According to GW (G0W0@r2SCAN), herzenbergite (tin monosulfide) (+1.5% biaxial strain in the (001) plane) has a calculated band gap Eg of 1.57 eV. Measurements on unstrained SnS (Pnma) find a band gap of 1.01 eV (powder, diffuse reflectance spectroscopy).
At the MACE-MPA-0 (machine-learned potential) level, zinc cyanamide (ZnCN2) (I-42d) (at 2 GPa) shows a softest optical mode frequency at q = 0 (negative if unstable) of 54.32 cm-1.
According to MACE-MPA-0 (machine-learned potential), RhCu2In (I-4m2) has a softest optical mode frequency at q = 0 (negative if unstable) of 117.0 cm-1.
At the PBEsol level, V4WRu (P4/mmm) shows a density of electronic states g(E) within roughly 0.4 eV on either side of the Fermi level of 0.704 states/eV per atom and a maximum zone-centre vibrational frequency of the computational cell of 339.2 cm-1.
According to r2SCAN, Sb3GaS4Te2 (Cm) (on the lattice of In3GaS4Te2) has a calculated band gap Eg of 0.00 eV.
According to r2SCAN, MgGeAs2 (I-42d) has a mean atomic volume of 24.7 Å³/atom.
At the HISS level, NbSi (P213) shows a calculated band gap Eg of 0.00 eV.
According to PBEsol, indium niobate (InNbO4) (Cmmm) has an elastic Debye temperature θD of 512.7 K.
At the PBEsol level, KNa2ZnH5 (Immm) (-1.5% biaxial strain in the (001) plane, other dimensions held) (remark: without LO-TO splitting) shows an ω_max(Γ) of 1363 cm-1.
At the PBEsol level, Pb4SbSe2Br (I4/mmm) shows a B0 of 45 GPa.
At the r2SCAN level, CaLaRhPt (Amm2) shows a softest optical mode frequency at q = 0 (negative if unstable) of 67.51 cm-1.
At the PET-OMat-S (machine-learned potential) level, LiNbSeO6 (R3) shows a mean atomic volume of 10.9 Å³/atom.
According to LDA, Ca2Ir3Si (R-3m) has a density of electronic states g(E) within roughly 0.2 eV on either side of the Fermi level of 0.615 states/eV per atom.
At the N12 level, Li2BaSrAs2 (P-3m1) (remark: without LO-TO splitting) shows an ω_max(Γ) of 352 cm-1.
According to PET-OMAD-S (machine-learned potential), ScHfP2 (R-3m) has a B0 of 126 GPa.
According to PBEsol, ordered Hg0.8Cd0.2Se0.2Te0.8 (R3m) (remark: without LO-TO splitting) has an ω_max(Γ) of 160 cm-1.
According to PBEsol+DMFT, Ti3Cu (Fm-3m) (on the lattice of Ti3Ir) has a maximum dynamically screened moment of a d shell in the paramagnetic state of 0.757 μ_B, a highest instantaneous on-site magnetic moment of the d electrons of 1.827 μ_B and a ratio of the quasiparticle effective mass to the band mass of 1.471.
According to LDA, ZrN (P63/mmc) has a density of electronic states g(E) within roughly 0.2 eV on either side of the Fermi level of 0.259 states/eV per atom and a Fermi velocity averaged over the Fermi surface of 5.070 10⁵ m/s.
At the r2SCAN level, Sr3Li2Mg2P4 (P-3m1) (remark: without LO-TO splitting) shows an ω_max(Γ) of 421 cm-1.
At the SevenNet-l3i5 (machine-learned potential) level, Al4BP4Sb (R3m) (at 3 GPa) shows a softest optical mode frequency at q = 0 (negative if unstable) of 49.22 cm-1.
According to HSE06, RbAuO2 (Cmcm) has a calculated band gap Eg of 3.28 eV.
According to HSE06, NbCuNi6 (Cmmm) (-3% biaxial strain in the (001) plane) has a calculated band gap Eg of 0.00 eV.
At the r2SCAN level, ordered MgSe1.5S0.5 (Pm) shows a me* of 0.18 m0.
According to r2SCAN, Rb3AgO2 (Ibam) (remark: without LO-TO splitting) has an ω_max(Γ) of 423 cm-1.